With an optimally tuned hybrid with spin-orbit coupling, we obtain for CsAuTe (Pmma) a calculated VBM–CBM gap of 2.19 eV.

With hybrid DFT (HSE06), we obtain for HgXe (Pm-3m) a calculated VBM–CBM gap of 3.87 eV.

With hybrid DFT (HSE06), we obtain for PtP2H2 (Fd-3m) a calculated VBM–CBM gap of 1.99 eV.

Calculations on hexagonal K2SiF6 (P63mc) with hybrid DFT (HSE06) yield a calculated VBM–CBM gap of 9.63 eV. In experiments on K2SiF6 (Fm-3m), the optical gap is 9.6 eV (powder, 7.3 K, exciton peak in synchrotron VUV luminescence excitation spectrum).

With hybrid DFT (HSE06), we obtain for KTlF4 (P3121) a calculated VBM–CBM gap of 4.58 eV.

Calculations on CsLi3Zn2Se4 (Imm2) with hybrid DFT (HSE06) yield a calculated VBM–CBM gap of 2.87 eV.

With DD-r2SCANH with spin-orbit coupling, we obtain for CsLuO2 (P63/mmc) a calculated VBM–CBM gap of 5.08 eV.

Calculations on CsTlSn2Te6 (P31) with hybrid DFT (HSE06) yield a calculated VBM–CBM gap of 1.50 eV.

With hybrid DFT (HSE06), we obtain for anti-Ruddlesden–Popper Ba4As2O a calculated VBM–CBM gap of 1.25 eV.

Calculations on LaCl3 (P63/mmc) with hybrid DFT (HSE06) yield a calculated VBM–CBM gap of 4.89 eV. In experiments on LaCl3 (P63/m), the band gap is 7.0 eV.

With hybrid DFT (HSE06), we obtain for HgSe (P43) a calculated VBM–CBM gap of 2.33 eV. When HgSe (F-43m) is measured, the band gap is 0.0 eV (zero-gap material).

Calculations on CsMgBr3 (P63/mmc) with HSEsol yield a calculated VBM–CBM gap of 5.33 eV.